[PBE] rhombohedral Nb3ZrC4 [#166]: volume = 12 Å3/atom
[PW91] Pb2ZrTiO6 [Pmm2], P substituting for O (next to 2 Zr), 8.33% P: calculated width of the largest electronic gap close to E_F = 0.894 eV, calculated HOMO-LUMO gap = 0.000 eV
[MACE-MPA-0 (machine-learned potential)] Ni3Te2 [P21/m]: volume = 17 Å3/atom [experiment: volume = 17.41 Å³/atom (diffraction)]
[PBEsol] cubic Al3BP4 [#215]: volume = 18 Å3/atom
[PBE] trigonal AlGaN2 [#156], neutral aluminum vacancy (V_Al), 36-atom simulation cell (remark: doubtful): total spin moment per cell = 3 Bohr magnetons
[PBEsol] zinc blende SiGe(110) surface, 7.8 Å slab, dangling bonds saturated with H: E_vac − E_VBM = 4.6 eV
[PBEsol] cubic gallium phosphide(110) surface, 5.8 Å thick film: conduction band minimum below the vacuum level = 5.1 eV [experiment: electron affinity = 3.45 eV (single crystal, (110) face, cleaved surface, approximate preliminary value, photoemission)]
[rSCAN] triclinic Hg5Zn4S3Te6 [#1] (remark: doubtful: it includes the strain energy of another functional's geometry): ΔH_f = -0.4 eV/atom
[PBEsol] Ta3CN2 [Amm2], (010) surface, 9.1 Å film: DOS near E_F (about ±0.2 eV) = 0.487 states/eV per atom
[r2SCAN+rVV10] rhombohedral bismuth telluride (Bi2Te3) [#166], ultrathin sheet, 2 layers thick: directional harmonic mean hole mass ⟨1/m_h*⟩⁻¹ = 3.167 mₑ
[PBEsol] hexagonal close-packed lanthanum: volume = 35 Å3/atom [experiment: La (Fm-3m): volume = 37.30 Å³/atom (diffraction)]
[PBEsol] rock-salt LaAs [Fm-3m], neutral O interstitial, 32-atom cell: DOS near E_F (about ±0.4 eV) = 0.140 states/eV per atom
[r2SCAN] monoclinic Ga5P3AsSb [#8], neutral phosphorus vacancy (V_P) (site 3 of 3), 30-atom simulation cell: mean outward relaxation of the nearest neighbours around the defect = -0.190 angstrom, maximum displacement of a host atom from its unrelaxed position = 0.579 angstrom
[r2SCAN] CoVSi, slab cut parallel to the (110) plane, film thickness ~12 Å, plane indexed on the ordered lattice, Ga replacing the outermost Si atoms: magnetic moment per atom = 0.3 μB/atom
[PBEsol] cubic BAs [F-43m]: longitudinal sound speed in the polycrystalline material = 7.731 km/s, aggregate shear-wave velocity V_S = 4.954 km/s, Debye characteristic temperature from elastic data = 677.8 K [experiment: Debye temperature = 668 K (single crystal, calorimetric, low-temperature heat capacity)]
[WC] L10 FeNi(110) surface, 7.0 Å thick film: magnetic moment per atom = 1.7 μB/atom